Calculated properties

Compound, Space group, System, Theory, Remark, top zone-centre optical mode [cm⁻¹], lab value
CoRu4Mo, R3, -0.8% isotropic strain within the (0001) plane, DFT-r2SCAN, without LO-TO splitting, 243, -
YZn3Al4, P4/mmm, -, DFT-PBEsol, without LO-TO splitting, 310, -
VYO4, I4_1/amd, shear strain of +4.5% between the [001] and [100] directions, DFT-HSE06, without LO-TO splitting, 942, unstrained VYO4 (I41/amd): highest zone-centre phonon = 891.1 cm⁻¹ (Raman)
WC-type TaC, -, shear strain of +3.38% between the [11-20] and [1-100] directions, PET-OMat-S (machine-learned potential), without LO-TO splitting, 495, -
Al2GaAs3, Immm, -, GFN1-xTB (tight binding), without LO-TO splitting, 242, -
HfO2, Pa-3, at the lattice parameters of RuO2, DFT-HSE06, without LO-TO splitting, 916, "unstrained HfO2 (monoclinic, P21/c): highest zone-centre phonon = 774 cm⁻¹ (highest Raman-active mode, Raman spectroscopy)"
Ga5P2As3, C2, -, GFN1-xTB (tight binding), without LO-TO splitting, 317, -
Rb2Li2GeO4, C2/m, on the lattice of Rb2Li2PbO4, DFT-r2SCAN, without LO-TO splitting, 670, -
open-framework Si (Si24), Cmcm, -0.8% uniaxial strain along [010], spline MEAM (force field), without LO-TO splitting, 648, "unstrained Si (diamond cubic, Fd-3m): highest zone-centre phonon = 520.4 cm⁻¹ (Raman spectroscopy)"
W2TaB6, R-3m, -, DFT-r2SCAN, without LO-TO splitting, 899, -
Al3PtRhRu, Amm2, +1.5% isotropic strain within the (001) plane, PET-OMAD-S (machine-learned potential), without LO-TO splitting, 348, -
Si4GeC3, P-43m, "under biaxial strain of +1.6% in the (001) plane, other dimensions fixed", PET-MAD-S 1.6 (machine-learned potential), without LO-TO splitting, 685, -